With WC, we obtain for Cs₂Se (dicesium selenide) (space group P6₃/mmc) (pressure: 0.5 GPa) a CBM effective mass of 0.25 m₀.
Calculations on Zn₂PCl (space group P4̄m2) with SevenNet-0 (machine-learned potential) yield a formation enthalpy of -0.27 eV per atom.
With PBE+U, we obtain for TbFeGe₂O₇ (space group C2/m) a volume per atom of 12.8 Å³ per atom.
Calculations on WMoS4 (space group P-6m2) (+0.75% biaxial strain in the (0001) plane) with r2SCAN+rVV10 yield a volume per atom of 18.3 Å³ per atom.
With PBE+D3(BJ), we obtain for AgCu4As3S4 (space group Pm) (at 2 GPa) a computed band-gap energy of 0.00 eV.
Calculations on Na3ScCl6 (space group P21/c) (-2.4% biaxial strain in the (001) plane) with DFT (PBE) yield a volume per atom of 24.0 Å³ per atom.
Calculations on Ba3ZrSn2O9 (space group P-3m1) with r2SCAN meta-GGA yield a CBM effective mass of 0.35 m₀.
Calculations on Ta2Nb4C3 (space group P-3m1) with rev-vdW-DF2 yield a volume per atom of 14.1 Å³ per atom.
With r2SCAN meta-GGA, we obtain for B₂NP (space group Amm2) a CBM effective mass of 0.47 m₀.
With DFT (PBE), we obtain for CaTiCd₄Sb₄ (space group P2/m) (uniaxial strain ε = -1.2% along [010]) a net magnetization of 0.18 Bohr magnetons per atom.
Calculations on ZnGa₆SiN₈ (space group Pm) with DFT (PBEsol) yield a volume per atom of 11.1 Å³ per atom.
Calculations on HfZr3O8 (space group P1) with SevenNet-l3i5 (machine-learned potential) yield a polycrystalline shear modulus in the Voigt-Reuss-Hill approximation of 83.09 GPa, a VRH Young's modulus of 216.0 GPa, a Poisson's ratio (Voigt–Reuss–Hill average) of 0.300, an aggregate compressional wave velocity VP of 6.617 km s⁻¹, a transverse sound velocity vt of the polycrystalline aggregate of 3.539 km s⁻¹ and a Debye temperature (elastic) of 512.6 K.
Calculations on MgCr2O4 (space group I41/amd) with r2SCAN meta-GGA yield a computed direct band gap of 2.437 eV. When MgCr2O4 (Fd-3m) is measured, the band gap is 3.1 eV (nanostructure).
With DFT (PBEsol), we obtain for TiSiO₄ (titanium orthosilicate) (space group P2) ((001) biaxial strain, ε = -1%) a volume per atom of 15.6 Å³ per atom.
With DFT (PBEsol), we obtain for B1 zirconium(III) nitride (+2.4% biaxial strain in (001), no Poisson relaxation) an average DOS within approximately ±0.2 eV of the Fermi level of 0.344 states/eV per atom, a mean Fermi speed of 9.819 10⁵ m/s, a strain energy of 26.72 meV per atom and a direction-averaged in-plane stress σip (positive for tension) of 14.33 GPa.
With DFT (PBE), we obtain for CaTiMoO₆ (space group P312) (uniaxial strain ε = +1% along [0001]) a volume per atom of 13.1 Å³ per atom.
With SCAN, we obtain for La2C3 (space group I-43d) (remark: doubtful: it includes the strain energy of another functional's geometry) a formation enthalpy of -0.35 eV per atom.
Calculations on Cu2InAlO4 (space group P-3m1) with DFT-LDA yield a formation enthalpy of -1.81 eV per atom.
With PET-OMat-S (machine-learned potential), we obtain for hcp elemental ruthenium ((101̄0) biaxial strain, ε = -2.4%) (remark: without LO-TO splitting) a highest optical phonon frequency at Γ of 285 1/cm.
Calculations on AuFeSe₂ (space group R3m) with DFT (PBE) yield a formation enthalpy of 0.01 eV per atom.
Calculations on CsRbPb₂F₆ (space group P4/mmm) with DFT (PBEsol) yield a computed direct band gap of 2.612 eV.
With SevenNet-0 (machine-learned potential), we obtain for Ca₂Cd₃As₃ (space group P4mm) (remark: doubtful: it relaxed to a cell whose proportions differ from the given one's by over 8%; without LO-TO splitting) a highest optical phonon frequency at Γ of 179 1/cm.
With DFT-LDA, we obtain for rutile ZnF2 (space group P42/mnm) a CBM effective mass of 0.43 m₀.
Calculations on a sheet of MoS2 (+0.5% biaxial strain in its plane) with DFT (PBE) yield a strain energy of 0.669 meV per atom and an average in-plane stress (tensile positive) of 0.809 N/m.